formula, space group, system, functional, remark, result, measured
MgSn3O4, -, sheet, SCAN, doubtful, E_vac − E_CBM 2.75 eV, -
GeTiO3, R-3, "nanosheet, 2-layer", LDA, "doubtful: the cells may differ in a second way, such as a distortion that only some of them made, so their differences needn't come from the stated change", E_vac − E_CBM 4.33 eV, -
WTaN2, P-6m2, "neutral W vacancy, 36-atom cell", PBEsol, -, mean outward displacement of first-shell atoms from the defect site 0.055 Å; maximum host-atom displacement Δr_max 0.122 Å, -
ZrAs2 (zirconium diarsenide), Pnma, "P_As (7-fold site), 1/16 substitution", PET-OMAD-S (machine-learned potential), -, substitution energy E_sub -0.13 eV, -
ZnGeN2 (zinc germanium dinitride), R3m, "Si_N (next to 1 Ge and 3 Zn), at a (0001) biaxial strain of -0.8% (ordered structure's axes), site fraction 1/14", PBEsol, -, net spin magnetisation per cell 1.03 μ_B; maximum local spin moment 0.164 μ_B, -
GaMn, -, "(110) slab, ≈9-Å-thick layer, film plane {100} in the underlying cubic frame, outermost Ga exchanged for Pt", PBEsol, -, net magnetic moment μ 1.50 Bohr magnetons per atom, -
As2Te3, -, "S substituting for As (3-fold site) in a sheet, 12.5% S", PBE, doubtful, WF 4.52 eV, -
PbAu2, I41/amd, -, r2SCAN, -, average volume per atom 21.7 Å^3/atom, PbAu2 (Fd-3m): volume 20.75 Å³/atom (diffraction)